## TaVN (space group P3m1)
DFT-PBEsol results
orientation-averaged ρλ product: 10.12 10⁻¹⁶ Ω m²
(ρλ)_ab: 10.48 10⁻¹⁶ Ω m²
out-of-plane (c-axis) ρλ product: 9.459 10⁻¹⁶ Ω m²
ν_H: 0.277
isotropic aggregate V_P: 6.262 km/s
v_t (polycrystal): 3.476 km/s

## Al1 Cu1 (space group P4/nmm)
DFT-PBE results
atomic volume: 13.8 Å3/atom
experiment: Al1 Cu1 (C2/m): volume = 14.03 Å³/atom (diffraction)

## Ag1 Li1 (space group R-3m)
DFT-PBEsol results
remark: doubtful
ρ: 6.360 g cm⁻³
experiment: Ag1 Li1 (CsCl type, Pm-3m): density = 5.99 g/cm³

## CuAl2-type Ta2Ni
DFT-PBEsol results
phonon-limited basal-plane resistivity at room temperature: 52.76 μΩ·cm
c-axis ρ_e-ph at room temperature: 36.91 μΩ·cm
EPC constant λ: 0.618
electron mean free path at room temperature: 2.454 nm